Sc3Sb2Se [Immm], -1.2% uniaxial strain along [100]; MGGAC; electronic DOS in a window of about ±0.2 eV centered on the Fermi energy 0.350 states/eV per atom
alpha-V2O5 [Pmmn], -0.5% biaxial strain in the (001) plane; DFT-PBEsol; lowest zone-centre optic mode frequency (negative when imaginary) 63.15 cm-1; average high-frequency dielectric constant 5.366; directionally averaged long-wavelength refractive index 2.317; vs experiment: unstrained V2O5 (Pmmn): electronic permittivity = 4, refractive index = 2.42
CsCdGaCl6 [P312]; MACE-MPA-0+D3(BJ) (machine-learned potential); G_Hill 7.13 GPa; Young's modulus (Voigt–Reuss–Hill average) 18.84 GPa; second-order elastic constant C11 35.89 GPa; second-order elastic constant C12 18.56 GPa; second-order elastic constant C13 10.70 GPa; second-order elastic constant C33 18.83 GPa
rocksalt indium(III) nitride [Fm-3m], -1.5% uniaxial strain along [110]; DFT (r2SCAN); calculated direct gap E_g,dir 1.286 eV; vs experiment: unstrained InN (wurtzite, P63mc): band gap = 0.69 eV (0 K)
Mg3Ca [Fm-3m]; DFT (LDA) (remark: doubtful: the k-mesh, or the interpolation on it, may be too coarse); electronic DOS in a window of about ±0.2 eV centered on the Fermi energy 0.593 states/eV per atom; Fermi velocity averaged over the Fermi surface 6.061 10⁵ m/s
CsMg4PAs2 [P4/mmm], +2% biaxial strain in the (100) plane; DFT (LDA); calculated band gap 1.17 eV
YInS3 [Cmc21], on the lattice of ScInS3; r2SCAN+D3(BJ); average nearest-neighbour interatomic distance 2.468 angstrom; average distance from the Y site to its 6 nearest neighbors 2.681 angstrom
MgHf2Sn [P4/mmm]; revTPSS; electronic DOS in a window of about ±0.2 eV centered on the Fermi energy 0.781 states/eV per atom; Fermi velocity averaged over the Fermi surface 4.343 10⁵ m/s
Hf2Co4AgAu [I4/mmm]; DFT (r2SCAN); volume per atom 14.1 Å3/atom
SrRu2O6 [P-31m], +0.75% shear strain between [1-100] and [0001]; PET-OMAD-S (machine-learned potential) (remark: without LO-TO splitting); highest optical phonon frequency at Γ 719 cm-1; vs experiment: unstrained SrRu2O6 (layered hexagonal, Ru honeycomb, P-31m): highest zone-centre phonon = 632.5 cm⁻¹ (powder, 300 K, polarized Raman)
Ga2In4N3As3 [Pmm2]; PET-OMAD-S (machine-learned potential) (remark: without LO-TO splitting); highest optical phonon frequency at Γ 475 cm-1
Hf2ZnN [C2/m]; r2SCAN+SOC; calculated band gap 0.00 eV
RbGaGe [P63/mmc], on the lattice of KGaGe; hybrid DFT (HSE06); average nearest-neighbour interatomic distance 2.860 angstrom; average distance from the Rb site to its 12 nearest neighbors 3.684 angstrom
SnTe3 [P4/mmm]; hybrid DFT (HSE06); calculated band gap 0.00 eV
Be3Cd2Zn2S7 [R3m]; PET-OMAD-S (machine-learned potential); second-order elastic constant C44 25.93 GPa; Hill-averaged Poisson ratio 0.315; longitudinal acoustic velocity (polycrystalline average) 5.454 km/s; isotropic aggregate V_S 2.837 km/s; Θ_D (elastic) 358.1 K
ScPb [Cmcm]; HISS; electronic DOS in a window of about ±0.2 eV centered on the Fermi energy 0.398 states/eV per atom; Fermi velocity averaged over the Fermi surface 5.931 10⁵ m/s
HgCd4SeTe4 [R3m], +0.75% biaxial strain in the (0001) plane; hybrid DFT (HSE06); calculated direct gap E_g,dir 0.779 eV
ScVO4 [Cmcm]; DFT-PBEsol; effective mass of electrons 1.07 m_0
Al3BN2P2 [P-4m2]; LDA (VWN); calculated direct gap E_g,dir 0.421 eV
Ce4Mn4SiGe3 [I4mm], at 15 GPa; DFT-PBEsol; calculated band gap 0.00 eV
Ta2V3Mn [R-3m]; DFT (r2SCAN) (remark: without LO-TO splitting); highest optical phonon frequency at Γ 421 cm-1
Ba3NiO4 [R-3c], +2.4% uniaxial strain along [11-20]; hybrid DFT (HSE06); volume per atom 18.6 Å3/atom
Cu2CdSiS2Se2 [Fmm2], at 0.5 GPa; mBEEF; calculated direct gap E_g,dir 1.247 eV
Ru2Ni2GeSi [P4mm]; DFT-PBEsol; ΔH_f -0.29 eV per atom